Calculated properties

| formula | space group | system | observed | functional | remark | result |
|---|---|---|---|---|---|---|
| yttrium orthotantalate (YTaO₄) | P4̄m2 | with the lattice vectors of InTaO₄ | unstrained YTaO4 (C2/c): band gap 5.0 eV (transmittance) | DFT (PBE) | - | theoretical smallest direct gap 2.929 eV |
| ordered W₀.₅Mo₀.₅Te₂ | - | 2D slab, biaxially strained in plane by +0.8% | - | GLLB-SC | - | electron effective mass 0.36 electron masses |
| dimanganese trisulfide (Mn₂S₃) | R3̄c | - | - | HSE06 hybrid DFT | - | magnetic moment 0.00 μB per atom |
| MoReS₃Se | P3m1 | - | - | HSE06 hybrid DFT | - | magnetic moment 0.06 μB per atom |
| CsO₃Cl | R3m | (112̄0) biaxial strain, ε = -1.5% | - | GLLB-SC | - | theoretical band gap 8.24 eV |
| MgLa₂SiO₆ | P4/mmm | - | - | SevenNet-l3i5 (machine-learned potential) | - | shear modulus (Hill average) 100.0 GPa; Young's modulus (Hill average) 252.7 GPa; elastic constant C11 291.5 GPa; elastic constant C12 121.6 GPa; elastic constant C13 116.0 GPa; elastic constant C33 311.2 GPa |
| La₃AlO₆ | Pm | - | - | vdW-DF | doubtful | electron effective mass 1.08 electron masses |
| PtNiGeSi | P4mm | (010) biaxial strain, ε = +1.5% | - | DFT (PBE) | - | density of states within about 0.2 eV of the Fermi level 0.303 states/eV per atom; energy relative to the unstrained cell 2.501 meV/atom; mean in-plane stress, positive in tension 2.048 GPa |